| crystal | space group | system | method | result | measured |
|---|---|---|---|---|---|
| delafossite CuAlO2 | R-3m | +1% biaxial strain in the (10-10) plane | PET-OMat-S+D3(BJ) (machine-learned potential) | volume 10.1 Å³ per atom | unstrained CuAlO2 (R-3m): volume = 10.04 Å³/atom (diffraction) |
| A15 Ta$_3$Sn | - | -3.6% biaxial strain in the (001) plane, other dimensions held | PET-OMat-S (machine-learned potential) | energy relative to the unstrained cell 65.81 meV/atom; mean in-plane stress, positive in tension -17.34 GPa | - |